Formula & Space group & Case & Method & Volume per atom [Å^3/atom] & experimental value \\
\hline
Al₃BP₃As & Pmm2 & +0.75% biaxial strain in the (001) plane & PBEsol & 18.6 & - \\
Cd₃SnSe₄ & I4̄2m & - & LDA & 29.4 & - \\
BaRuPb₂O₆ & R3̄ & - & BLYP & 17.1 & - \\
rhombohedral BaTiO3 & R3m & -1.6% uniaxial strain along [1-100] & r2SCAN & 12.9 & unstrained BaTiO3 (R3m): volume = 12.83 Å³/atom (diffraction) \\